Compound; Space group; Method; Remark; top zone-centre optical mode [cm-1]; experimental value
AgCu3O2; R-3m; PBE; without LO-TO splitting; 601; -
trigonal SiGe; P3m1, No. 156; PET-OMAD-S (machine-learned potential); without LO-TO splitting; 460; Si0.5Ge0.5 (diamond-type random alloy, Fd-3m): highest zone-centre phonon 490 cm⁻¹ (film, 300 K, Raman scattering)